{"compound": "Sc3SbSeTe5", "space_group": "Cm", "method": "DFT-PBE", "calculated E_gap [eV]": 0.73}
{"compound": "La2ScAlO6", "space_group": "P4/mmm", "method": "AM05", "calculated E_gap [eV]": 2.87}
{"compound": "Ge1 S2", "space_group": "P42/nmc", "method": "B3LYP", "calculated E_gap [eV]": 2.52, "expt.": "Ge1 S2 (amorphous): optical gap = 3.07 eV"}
{"compound": "ordered AlTe0.25Se0.5S0.25", "space_group": "P3m1", "system": "in the Ga4TeSe2S lattice", "method": "GW (G0W0@PBEsol)", "calculated E_gap [eV]": 1.47}
{"compound": "As2 Ga5 N1 P2", "space_group": "R3m", "method": "HSE03", "calculated E_gap [eV]": 0.00}
{"compound": "PtCu2", "space_group": "P-3m1", "method": "LAK", "calculated E_gap [eV]": 0.00}
{"compound": "hexagonal FeGe", "system": "strained +3.6% in shear between [0001] and [1-100]", "method": "DFT-PBE", "calculated E_gap [eV]": 0.00, "expt.": "unstrained FeGe (hexagonal kagome (CoSn type), P6/mmm): band gap = 0 eV (metallic, no gap)"}
{"compound": "wolframite-type ScNbO4", "space_group": "P2/c", "system": "under biaxial strain of -2% in the (001) plane", "method": "DFT-r2SCAN", "calculated E_gap [eV]": 4.00, "expt.": "unstrained ScNbO4 (monoclinic wolframite-type, P2/c): band gap = 4.8 eV (powder, UV-vis diffuse reflectance)"}